{"formula": "Bi1 Li2 Nb1 O6", "sg": "R3, #146", "case": "Zr_Bi, 1 in 4", "xc": "PBE+U", "max. atomic spin moment m_s [Bohr magnetons]": 0.146}
{"formula": "ilmenite-type NiTiO₃", "xc": "DFT-PBEsol", "remark": "not the ground state", "max. atomic spin moment m_s [Bohr magnetons]": 1.478, "measured": "ordered moment = 2.25 μB (powder, for Ni, neutron diffraction)"}
{"formula": "Fe3Al2Si3", "sg": "P-1", "case": "(100) surface, 8.4 Å film", "xc": "BLYP", "max. atomic spin moment m_s [Bohr magnetons]": 1.248}
{"formula": "ordered Hf₀.₅Zr₀.₅SiO₄", "sg": "I-4m2, #119", "case": "neutral Hᵢ, 36-atom cell", "xc": "DFT-r2SCAN", "remark": "doubtful: differences from other cells or methods may come from unequal k-meshes, smearings or other settings", "max. atomic spin moment m_s [Bohr magnetons]": 0.296}
{"formula": "Mn2V2O7", "sg": "C2/m", "case": "(010) surface, 12.8 Å film", "xc": "DFT (LDA)", "max. atomic spin moment m_s [Bohr magnetons]": 4.009}
{"formula": "Li1 Ni1 O2", "sg": "C2/m, #12", "case": "(100) facet, 9.5 Å film", "xc": "DFT-PBEsol", "max. atomic spin moment m_s [Bohr magnetons]": 0.709}
{"formula": "B6 Ni20 Sn3", "sg": "Fm-3m, #225", "case": "neutral V_Ni (3-fold site), 29-atom cell", "xc": "DFT-r2SCAN", "max. atomic spin moment m_s [Bohr magnetons]": 0.000}
{"formula": "ordered Hf₀.₅Zr₀.₅W₀.₅Mo₁.₅", "sg": "R3m, #160", "case": "Fe_Mo, 1 in 12", "xc": "DFT-PBEsol", "remark": "doubtful", "max. atomic spin moment m_s [Bohr magnetons]": 0.685}
{"formula": "Fe1 Ge1 O6 Pb1 Ta1", "sg": "F-43m, #216", "xc": "DFT-r2SCAN", "max. atomic spin moment m_s [Bohr magnetons]": 4.140}
{"formula": "Co1 Fe1", "sg": "R-3m, #166", "xc": "DFT-PBE", "max. atomic spin moment m_s [Bohr magnetons]": 2.750, "measured": "Fe0.5Co0.5 (alloy): ordered moment = 2.9 μB (for Fe, neutron diffraction)"}
{"formula": "Cr1 Si1 Te3", "sg": "R-3, #148", "case": "nanosheet, 1 layer", "xc": "DFT-HSE06", "max. atomic spin moment m_s [Bohr magnetons]": 3.444}
{"formula": "I6 Mn1 Ti1", "sg": "R3, #146", "xc": "rev-vdW-DF2", "max. atomic spin moment m_s [Bohr magnetons]": 4.193}
{"formula": "HgMnO3", "sg": "Pm-3m", "xc": "PBEsol+U", "max. atomic spin moment m_s [Bohr magnetons]": 3.007}
{"formula": "Co1 F4 Mn1", "case": "slab cut parallel to the (100) plane, about 10 Å thick ({110} on the underlying tetragonal axes)", "xc": "PBE+U", "remark": "not the ground state", "max. atomic spin moment m_s [Bohr magnetons]": 4.590}
{"formula": "O5 Ta1 V1", "sg": "Pnma, #62", "case": "neutral v_V, 28-atom cell", "xc": "DFT-PBEsol", "remark": "doubtful: the cell, or its vacuum, may be too small for this result", "max. atomic spin moment m_s [Bohr magnetons]": 0.777}
{"formula": "EuO", "sg": "Fm-3m", "case": "(110) surface, 8.8 Å film", "xc": "DFT-PBEsol", "max. atomic spin moment m_s [Bohr magnetons]": 6.588}
{"formula": "Cr1 Cs1 F6 K1 Rb1", "sg": "F-43m, #216", "xc": "DFT-HSE06", "max. atomic spin moment m_s [Bohr magnetons]": 2.857}
{"formula": "Hf1 O8 Ti2 V1", "sg": "Cmmm, #65", "xc": "MS2", "max. atomic spin moment m_s [Bohr magnetons]": 0.949}
{"formula": "Cl8 Mn1 Na6", "sg": "Fm-3m, #225", "xc": "DFT-PBEsol", "max. atomic spin moment m_s [Bohr magnetons]": 4.841}
{"formula": "Br1 Cr1 S1", "sg": "Pmmn, #59", "case": "nanosheet, 1 layer", "xc": "DFT-PBE", "max. atomic spin moment m_s [Bohr magnetons]": 2.800}
{"formula": "ordered YTa₀.₅Nb₀.₅O₄", "sg": "C2, #5", "case": "F_O (site 4 of 4), 1 in 16", "xc": "DFT-PBEsol", "remark": "doubtful", "max. atomic spin moment m_s [Bohr magnetons]": 0.257}
{"formula": "Co1 Fe1 Ni1", "sg": "Imm2, #44", "case": "(100) facet, 4.8 Å film", "xc": "DFT (LDA)", "max. atomic spin moment m_s [Bohr magnetons]": 2.736}
{"formula": "HfZrS3Se", "sg": "P3m1", "case": "neutral S vacancy (site 1 of 3), 24-atom cell", "xc": "DFT-PBE", "max. atomic spin moment m_s [Bohr magnetons]": 0.000}
{"formula": "Rb2LiFeF6", "sg": "P-3m1", "case": "(11-20) surface, 12.1 Å film", "xc": "DFT-PBE", "max. atomic spin moment m_s [Bohr magnetons]": 3.911}